Computed values

1. CSi3 (P3m1): GGA-PBEsol density 2.755 g/cm³, mean distance to the nearest neighbour 2.020 Å, lattice constant a 3.371 Å, lattice constant c 5.897 Å, mean distance from the C site to its 4 nearest neighbours 1.991 Å
2. WZ InP: GGA-PBEsol density 4.762 g/cm³, mean distance to the nearest neighbour 2.544 Å, lattice constant a 4.151 Å, lattice constant c 6.814 Å, mean distance from the In site to its 4 nearest neighbours 2.546 Å [experimental value: InP (P63mc): a = 4.142, c = 6.801 Å (nanostructure, X-ray diffraction); InP (cubic, F-43m): density = 4.81 g/cm³ (300 K)]
3. moissanite-6H (SiC), started as P63mc: GGA-PBEsol density 3.216 g/cm³, mean distance to the nearest neighbour 1.886 Å, lattice constant a 3.081 Å, lattice constant c 15.12 Å, shortest distance from Si to another atom 1.885 Å [experimental value: density = 3.2 g/cm³ (α (6H)), a = 3.08, c = 15.11 Å (α, hexagonal, 300 K)]
4. zinc-blende BeTe, +0.75% biaxial strain in the (001) plane: GGA-PBEsol density 5.089 g/cm³, mean distance to the nearest neighbour 2.437 Å, shortest distance from Te to its first shell of neighbours 2.437 Å, longest distance from Te to its first shell of neighbours 2.437 Å, strain normal to the (001) plane -0.612 % [experimental value: unstrained BeTe (zincblende, F-43m): density = 5.09 g/cm³ (calculated (X-ray) density)]